DFT results

PET-OMAD-S (machine-learned potential) run on beta-Ge3N4, started as P63 finished: volume = 12.4 Å^3/atom
rev-vdW-DF2 run on 4H-SiC [P63mc], started as P63mc (form 2) finished: density = 3.187 g/cm^3, mean nearest-neighbour (NN) spacing = 1.891 Å, unit-cell edge length a = 3.089 Å, lattice parameter c = 10.12 Å, smallest separation between any silicon atom and another atom = 1.890 Å; vs experiment: density 3.22 g/cm³ (4H, 298 K, from lattice parameters), a = 3.08 Å (4H, may contain about 1 at% Al, X-ray diffraction)
BLYP run on HfSe2, sheet, +0.5% biaxial strain in its plane finished: valence band maximum below the vacuum level = 6.15 eV
r²SCAN run on CaAg4PSb [R3m] finished: average DOS within approximately ±0.2 eV of the Fermi level = 0.135 states/eV per atom
PBE+D3(BJ) run on ScGaSe2Te [R3m] finished: volume = 23.8 Å^3/atom
r²SCAN run on Cd6SeTe5 [P2/m] finished: volume = 27.7 Å^3/atom
PBE+D3(BJ) run on Hf2ZrSe6 [P-3m1], -1.2% biaxial strain in the (0001) plane finished: unit-cell edge length a = 3.678 Å, lattice parameter c = 18.28 Å, density = 7.152 g/cm^3, mean nearest-neighbour (NN) spacing = 2.664 Å, shortest Hf–neighbor distance in the first coordination shell = 2.659 Å, longest Hf–neighbour distance in the first coordination sphere = 2.659 Å
PBE run on BaCaZr2O6 [Imm2] finished: calculated Eg^dir = 3.769 eV
PBEsol run on BaCaMn2Bi4 [P4mm], -1% biaxial strain in the (100) plane (remark: not the ground state) finished: lattice parameter c = 10.89 Å, density = 8.306 g/cm^3, mean nearest-neighbour (NN) spacing = 3.042 Å, shortest Ca–neighbor distance in the first coordination shell = 3.346 Å, longest Ca–neighbour distance in the first coordination sphere = 3.424 Å, out-of-plane strain normal to (100) = 0.803 %
PBE run on cubic ZrO2 finished: average electron effective mass = 0.82 mₑ
rev-vdW-DF2 run on Cs4PbSnSe6 [Cm] (remark: doubtful: it includes the strain energy of another functional's geometry) finished: heat of formation = -0.86 eV/atom
PBEsol run on Sr2ZrTiO6 [P4mm] (remark: doubtful) finished: mean distance between the strontium site and the 8 closest atoms = 2.753 Å
LDA run on BiSb3Te6, sheet finished: calculated Eg^dir = 0.606 eV
r²SCAN run on YSc2N3 [P-3m1], -1% uniaxial strain along [0001] finished: E_strain = 1.465 meV atom⁻¹, longitudinal stress in uniaxial tension (+) or compression (−) = -3.760 GPa
r²SCAN run on zinc-blende CdTe [F-43m] finished: volume = 35.3 Å^3/atom; vs experiment: volume 34.01 Å³/atom (diffraction)
MACE-MPA-0 (machine-learned potential) run on Ba2SrTi3O9 [P-3m1] finished: polycrystalline shear modulus in the Voigt-Reuss-Hill approximation = 105.4 GPa, VRH Young's modulus = 262.9 GPa, elastic constant C11 = 321.9 GPa, elastic constant C12 = 104.1 GPa, elastic constant C13 = 94.60 GPa, elastic constant C33 = 328.8 GPa
r2SCAN+D4 run on Mg2ZnO3 [P-3m1], -1.6% uniaxial strain along [0001] finished: lowest zone-center optical phonon frequency (negative if imaginary) = 151.3 1/cm, direction-averaged optical dielectric constant = 3.438, long-wavelength refractive index n∞ averaged over polarisation directions = 1.854, signed birefringence (nε − nω) = -0.028
PBEsol run on BaSrZr2O6 [P4/mmm] finished: unit-cell edge length a = 4.158 Å, lattice parameter c = 8.314 Å, density = 5.817 g/cm^3, mean nearest-neighbour (NN) spacing = 2.242 Å, shortest O–neighbor distance in the first coordination shell = 2.052 Å, longest O–neighbour distance in the first coordination sphere = 2.105 Å
PBE run on AlRu [Pm-3m], on the lattice of ZrRu finished: mean nearest-neighbour (NN) spacing = 2.832 Å, mean distance between the aluminum site and the 8 closest atoms = 2.832 Å
r²SCAN run on CdIn2SiO6 [P-6m2], on the lattice of CdIn2GeO6 finished: calculated Eg = 0.00 eV
PBE run on Sr2HfRuO6 [C2/m], -2% biaxial strain in the (001) plane finished: longest Sr–neighbour distance in the first coordination sphere = 3.202 Å, out-of-plane strain normal to (001) = 1.871 %
PBEsol run on Ga2AlAs2Sb [P3m1] finished: elastic constant C44 = 32.42 GPa, isotropic Poisson ratio (VRH) = 0.260, HV (empirical estimate) = 5.402 GPa, longitudinal sound speed in the polycrystalline material = 4.743 km s⁻¹, polycrystalline shear wave velocity = 2.700 km s⁻¹, elastic-constant Debye temperature TD = 306.8 K
r2SCAN+D3(BJ)-ATM run on MgZnO2 [P-3m1], +2.4% uniaxial strain along [11-20] finished: average electron effective mass = 0.34 mₑ
r²SCAN run on BaSrTiSnO6 [Pmmm] finished: calculated Eg = 3.16 eV